Computed values

When orthorhombic TaNbO4 (space group Cmmm, no. 65) (12 GPa) is calculated with DFT-PBEsol, the density of electronic states g(E) within roughly 0.2 eV on either side of the Fermi level is 0.447 states/eV per atom.
We ran DFT-PBEsol on orthorhombic Li2PbSiSe4 (space group Pmm2, no. 25) (2 GPa) and found that its density of electronic states g(E) within roughly 0.2 eV on either side of the Fermi level is 0.261 states/eV per atom.
When cubic lanthanum hexaboride (LaB6) (space group Pm-3m, no. 221) (7.5 GPa) is calculated with r2SCAN+D3(BJ), the density of electronic states g(E) within roughly 0.2 eV on either side of the Fermi level is 0.114 states/eV per atom.
In the lab, SrRuO3 (Pnma) shows an ordered moment of 1.4 μB (for Ru, at a low temperature, by neutron diffraction, on a powder). We ran DFT-PBE on tetragonal monostrontium ruthenate (SrRuO3) (space group I4/mcm, no. 140) and found that its density of electronic states g(E) within roughly 0.2 eV on either side of the Fermi level is 0.462 states/eV per atom, its spin polarization P close to the Fermi level is -27.50 % and its largest local magnetic moment (spin contribution) is 1.232 μB.